With DFT-r2SCAN, we obtain for L10 PdZn an electrical resistivity at 300 K of 4 μΩ-cm. Measurements on NbC (Fm-3m) at ambient pressure find a resistivity of 19 μΩ cm. Calculations on B1 columbium carbide (2.5 GPa) with DFT-PBEsol yield an electrical resistivity at 300 K of 17 μΩ-cm. As measured, unstrained RuO2 (P42/mnm) has a resistivity of 35.2 μΩ cm (295 K). With DFT-PBEsol, we obtain for RuO2 (P42/mnm) (+2.25% uniaxial strain along [110], other dimensions held) an electrical resistivity at 300 K of 48 μΩ-cm. With DFT-r2SCAN, we obtain for TaWTiRu (F-43m) (on the lattice of TaWMoRu) an electrical resistivity at 300 K of 11 μΩ-cm. With DFT-PBEsol, we obtain for AgIr$_{2}$W (P4/mmm) an electrical resistivity at 300 K of 15 μΩ-cm. Calculations on δ-Al$_{3}$Ni$_{2}$ with DFT-PBEsol yield an electrical resistivity at 300 K of 5 μΩ-cm. In the lab, unstrained Ta2C (P-3m1) shows a resistivity of 49 μΩ cm (293 K). With DFT-r2SCAN, we obtain for α-Ta2C (P-3m1) (+2% uniaxial strain along [0001]) an electrical resistivity at 300 K of 16 μΩ-cm. In experiments on unstrained Pt (cubic, Fm-3m), the resistivity is 10.5 μΩ cm (293 K). Calculations on face-centered cubic platinum (-3% isotropic strain within the (001) plane) with DFT-PBEsol yield an electrical resistivity at 300 K of 8 μΩ-cm. Calculations on CaCu5-type Cu$_{5}$Y with DFT-PBEsol yield an electrical resistivity at 300 K of 10 μΩ-cm. With DFT-PBEsol, we obtain for Al$_{2}$CNZr$_{4}$ (P$\bar{3}$m1) an electrical resistivity at 300 K of 35 μΩ-cm. Calculations on C15 LaMg$_{2}$ (Fd$\bar{3}$m) with DFT-r2SCAN yield an electrical resistivity at 300 K of 53 μΩ-cm. With DFT-r2SCAN, we obtain for C$_{2}$VZr (P$\bar{6}$m2) an electrical resistivity at 300 K of 35 μΩ-cm. As measured, Ir (Fm-3m) has a resistivity of 5.3 μΩ cm (fcc, 273 K). With DFT-r2SCAN, we obtain for fcc iridium an electrical resistivity at 300 K of 5 μΩ-cm. When Ag (Fm-3m) is measured, the resistivity is 1.59 μΩ cm (bulk). With DFT-r2SCAN, we obtain for face-centered cubic metallic silver an electrical resistivity at 300 K of 2 μΩ-cm. With DFT-PBEsol, we obtain for WMo3 (P4/mmm) an electrical resistivity at 300 K of 6 μΩ-cm. Calculations on ordered Hf$_{0.75}$Zr$_{0.25}$N (Pm$\bar{3}$m) with DFT-r2SCAN yield an electrical resistivity at 300 K of 15 μΩ-cm.